compound	symmetry	system	theory	remark	result	measured
alpha-WO3	P4/ncc, no. 130	+2% biaxial strain in the (001) plane	r2SCAN	doubtful	shortest O nearest-neighbour distance 1.742 Å	-
RhRbTe2	R-3m, no. 166	-	PBEsol	-	V/N 28.6 Å^3/atom	-
HfSn3S7Se	P3m1	-	rVV10	-	lowest zone-centre optic mode frequency (negative when imaginary) 17.42 cm⁻¹	-
Au6BSn2	Fm-3m	-	PET-OMat-S (machine-learned potential)	-	Hill shear modulus 6.04 GPa; VRH-averaged elastic modulus E 17.78 GPa; elastic stiffness coefficient c11 126.0 GPa; elastic stiffness coefficient c12 96.78 GPa; elastic stiffness coefficient c44 3.02 GPa; Poisson's ratio from the Hill-averaged bulk and shear moduli 0.472	-
Cu6Ga2N	Fm-3m	-	HSE12s	-	V/N 12.5 Å^3/atom	-
Al4Fe3MnY2C2	Fmmm, no. 69	-	AM05	-	N(E) within ~0.4 eV of E_F 0.641 states/eV per atom	-
Sr2Fe2OS2Cl2	I4/mmm	+2% uniaxial strain along [001], other dimensions held	HSE06	-	highest spin magnetic moment among all atomic sites 3.574 μB; strain energy per atom 2.136 meV per atom; uniaxial stress (tension positive) 1.709 GPa	-
CaSrSeTe	R3m, no. 160	-	MS2	-	calculated lowest direct bandgap 2.781 eV	-
Mo3WS6Te2	P3m1, no. 156	+1.2% biaxial strain in the (0001) plane	r²SCAN+rVV10	-	strain energy per atom 4.381 meV per atom; average in-plane stress (tensile positive) 2.893 GPa	-
Al4PtCuTa4	Amm2, no. 38	-	HSE06	-	calculated electronic band gap 0.00 eV	-
SbF3	Ama2	at 1.5 GPa	PET-OMAD-S+D3(BJ) (machine-learned potential)	-	V/N 14.2 Å^3/atom	SbF3 (Ama2) at ambient pressure: volume = 16.76 Å³/atom (diffraction)
Zn2MgO3	I-4m2, no. 119	+2% biaxial strain in the (001) plane	HSE06	-	calculated lowest direct bandgap 3.127 eV	Zn2MgO3 (alloy, P63mc): band gap = 3.99 eV (film, optical transmission)
GaLiS2	P-4m2, no. 115	-	PBEsol	-	static relative permittivity 8.0	-
Zn5Se2S2Te	Imm2, no. 44	-	HSE06	doubtful: it includes the strain energy of another functional's geometry	alloy formation enthalpy from the Imm2 parent compounds Zn5Se4Te and Zn5S4Te 4.440 meV per atom	-
Ba4Si3GeO12	P1	-	PBEsol	-	mean separation ⟨d⟩ between germanium and its 4 closest neighbors 1.768 Å	-
AgH2N	P-421m	-	HSE06+D3(BJ)	-	calculated lowest direct bandgap 1.423 eV; hole effective mass (harmonic mean over directions) 1.915 mₑ	-